Within PBEsol, La3Ni4Ga2 (No. 12) (-1.6% biaxial strain in the (100) plane) is found to have a volume of 19 Å³/atom. When unstrained La3Ni4Ga2 (C2/m) is measured, the volume is 19.89 Å³/atom (diffraction). Fe5Ni6Al (No. 71) was studied in PET-OMat-S (machine-learned potential), where its volume equals 11 Å³/atom. LaRuC2 (No. 76) was studied in PBEsol, where its volume equals 15 Å³/atom. Within PET-OMat-S+D3(BJ) (machine-learned potential), downeyite (selenium(IV) oxide) (at 3 GPa) is found to have a volume of 14 Å³/atom. Experiment gives SeO2 (P42/mbc) at ambient pressure a volume of 14.75 Å³/atom (286 K, diffraction). CoPtPd2 (No. 25) was studied in r²SCAN, where its volume equals 14 Å³/atom. Au6InAl (P4/mmm) was studied in r²SCAN, where its volume equals 18 Å³/atom. Within HSE06, Pt5CdSi (No. 123) is found to have a volume of 16 Å³/atom. Within PBEsol, InGa3N3Sb (No. 8) (+2.4% biaxial strain in the (001) plane) is found to have a volume of 19 Å³/atom. Within PBEsol, CsRbCa2Bi2 (P4mm) is found to have a volume of 43 Å³/atom. NiIn4Ag (No. 123) (+1% biaxial strain in the (001) plane) was studied in r²SCAN, where its volume equals 21 Å³/atom. Within SevenNet-0 (machine-learned potential), Nb3MoAl4 (Amm2) is found to have a volume of 17 Å³/atom. A15 Mo3Al (+1.5% biaxial strain in the (111) plane) was studied in PBEsol, where its volume equals 15 Å³/atom. Within mBEEF, beta-beryllia is found to have a volume of 7 Å³/atom. In the lab, it shows a volume of 6.97 Å³/atom (diffraction). Within PET-OMat-S (machine-learned potential), CoNi3S4 (P-43m) is found to have a volume of 17 Å³/atom. Ta4AlW5 (No. 123) was studied in EAM (force field), where its volume equals 17 Å³/atom. Within GFN1-xTB (tight binding), ordered Ga0.4Al0.6P (No. 8) (+0.75% uniaxial strain along [100]) is found to have a volume of 22 Å³/atom. Bi4Te3 (No. 166) was studied in PET-OMat-S+D3(BJ) (machine-learned potential), where its volume equals 34 Å³/atom. TiZr3Ni4 (Pmmm) was studied in PET-OMat-S (machine-learned potential), where its volume equals 16 Å³/atom. CuFeBr2I2 (P1) (+2% biaxial strain in the (010) plane) was studied in r2SCAN+rVV10 (remark: doubtful: it relaxed to a cell whose proportions differ from the given one's by over 8%), where its volume equals 32 Å³/atom. ordered Ti1.5Zr0.5BiP (No. 187) (at 5 GPa) was studied in MACE-MPA-0 (machine-learned potential), where its volume equals 19 Å³/atom. Within PBEsol, CsAs4N3O6 (No. 191) is found to have a volume of 18 Å³/atom. Within r²SCAN, Ti2Ni4CdGa (P4/mmm) is found to have a volume of 13 Å³/atom. Within PET-OMat-S (machine-learned potential), InSb (indium(III) antimonide) (No. 63) (-1% biaxial strain in the (100) plane) is found to have a volume of 29 Å³/atom. In the lab, unstrained InSb (F-43m) shows a volume of 33.85 Å³/atom (diffraction). Y3PdZn2 (P4/mmm) was studied in PBEsol, where its volume equals 21 Å³/atom. TiMnTe4 (P-3m1) (+3% biaxial strain in the (0001) plane) was studied in r2SCAN+rVV10, where its volume equals 28 Å³/atom. CrCo2Ge (P4/mmm) (+0.8% biaxial strain in the (110) plane) was studied in PET-OMat-S (machine-learned potential), where its volume equals 12 Å³/atom. Pb5SnS6 (No. 10) (at 3 GPa) was studied in PET-MAD-S 1.6 (machine-learned potential), where its volume equals 25 Å³/atom. ordered In0.375Ga0.125Al0.5Sb0.125As0.875 (No. 6) (+2.4% biaxial strain in the (100) plane) was studied in HSE06, where its volume equals 26 Å³/atom. ordered InAs0.5Sb0.5 (No. 115) was studied in PBEsol, where its volume equals 31 Å³/atom. LiAg2SbSe4 (No. 82) was studied in PET-MAD-S 1.6 (machine-learned potential), where its volume equals 27 Å³/atom. Within r2SCAN+rVV10, BaB2F8 (No. 164) is found to have a volume of 13 Å³/atom. In the lab, BaB2F8 (C2/m) shows a volume of 12.61 Å³/atom (200 K, diffraction). Within PET-OMat-S (machine-learned potential), Ti4NbW3Cu4 (No. 2) (at 2.5 GPa) is found to have a volume of 15 Å³/atom.